Computed values

r²SCAN gives Al5Rh2Ti [Cm] (-1.6% uniaxial strain along [001]) a cell volume per atom of 14.7 Å³/atom.
PET-OMat-S (machine-learned potential) predicts that Sb2O3 [P63mc] has a cell volume per atom of 14.2 Å³/atom. Measurements on Sb2O3 (Fd-3m) find a volume of 17.34 Å³/atom (diffraction).